At the r²SCAN level, SrPd2Ge in R-3m shows a logarithmic average phonon frequency ω_log in r2SCAN of 9.7 meV, an intrinsic London penetration depth calculated with r²SCAN of 39 nm, an intrinsic coherence length ξ0 from r²SCAN of 720 nm, a relative width of the superconducting gap distribution on the Fermi surface (r2SCAN functional) of 53 % and a r2SCAN-calculated λ × mean-squared phonon energy of 77 meV². According to r²SCAN+rVV10, YBiO4 in C2/c has a shear modulus of 81 GPa and an elastic modulus (E) of 207 GPa. At the strained cells' stresses (r²SCAN) level, Cu2ZnGeTe4 in Pc (temperature: 600, bands: hse06, carriers: holes, doping: 19) shows a longitudinal elastic modulus (AMSET input) of 89 GPa. At the vdW-DF-cx level, Re2PS4I2 in P-1 shows a calculated band gap of 1.33 eV. At the PBEsol, with HSE06's band energies level, CdZnTe2 in P-4m2 (carriers: holes) shows a μh (best axis, full matrix elements) of 180 cm2/V·s, a basal-plane hole mobility (tetragonal, trigonal or hexagonal crystal) of 180 cm2/V·s, a hole mobility parallel to the c axis of a uniaxial crystal of 120 cm2/V·s, a hole mobility weighted by the density-of-states effective mass to the power 3/2 of 38 cm2/V·s, a momentum scattering time of holes of 45 fs and a thermopower magnitude at a hole density of 10¹⁸ cm⁻³ from the same model of 380 uV/K. According to HSE06, Gd3AlTa4O12 in Pm (remark: the magnetic order is undecided) has a total magnetic moment per atom of 0.35 μ_B/atom. According to r²SCAN+rVV10, Rb2PbCl2F2 in Pnma has a bulk modulus of 22 GPa. According to PBEsol, NiCu3Ga4Al4 in P-43m has a bulk modulus of 107 GPa. At the r²SCAN level, MgAu2O4 in P21/c shows a shear modulus of 56 GPa and an elastic modulus (E) of 145 GPa. At the r²SCAN level, Sr4Bi2Te in I-42d shows a calculated minimum direct band gap of 1.47 eV. In experiments on Sr2FeMoO6 (I4/m), the saturation magnetisation is 0.339 T (tetragonal double perovskite, low temperature). According to r²SCAN, double perovskite strontium ferromolybdate in I4/m has a largest local moment of 3.73 μB, a net magnetization of 0.38 T, an abs(P(EF)) of 100 % and an E(lowest non-FM order) − E(FM) of 122 meV per magnetic atom. At the r²SCAN+U, from the elastic constants level, CuBe4O4F in R-3m shows a polycrystalline longitudinal sound velocity of 9.30 km/s, a polycrystalline transverse sound velocity of 5.30 km/s and a Debye characteristic temperature from elastic data of 866 K. At the linear response in r²SCAN level, PdBe2 in P6_3/mmc (spin-orbit: if heavy) shows an electron-phonon coupling parameter λel-ph of 0.37. At the r²SCAN+rVV10 level, TlCuSe4 in P2_1/c shows a total magnetic moment per atom of 0.00 μ_B/atom. According to r²SCAN+rVV10, NaBi3S4 in Pm-3m has a calculated density of 6.66 g/cm^3, a cohesive energy (E_coh) of 3.11 eV per atom and a density of states at the Fermi level of 0.56 per eV per atom. According to r²SCAN+U, ilmenite-type NiMnO3 has a calculated density of 5.67 g/cm^3 and an energy above the lowest-energy combination of other phases of -43 meV atom⁻¹. According to PBEsol, TiNbRu2 (102) in P4/mmm has a surface energy per unit area of 2.43 J m⁻². According to r²SCAN, Li2MgHf6Zr3N12 in P-3m1 has an atomic volume of 11.3 A^3/atom. At the HSE06 with spin-orbit coupling level, CdZnSi2As4 in I-4 shows a calculated band gap of 1.61 eV. In experiments on TmOCl (R-3m), the formation enthalpy is -990 kJ/mol (powder, average of published experimental values). At the r²SCAN+D4 level, TmOCl in R-3m shows a heat of formation of -3.57 eV per atom. According to r²SCAN+rVV10, Sn3TeS5 (110) in I2_12_12_1 has a surface energy per unit area of 0.41 J m⁻². At the Ziman's formula (on r²SCAN's electron-phonon coupling, with PBEsol's spin-orbit correction) level, Ca2Au5Zn5 in Pmmm shows a temperature coefficient of the phonon-limited resistivity at 300 K (r2SCAN, with any spin-orbit correction) of 0.343 % per K. According to HSE06, Ge2As3P in Pmm2 has a heat of formation of -0.03 eV per atom. According to r²SCAN0, of the electrons alone, at long wavelengths, Tm2ZrO5 in Cmcm has a refractive index anisotropy (Δn) of 0.050 and a refractive index n of 1.818.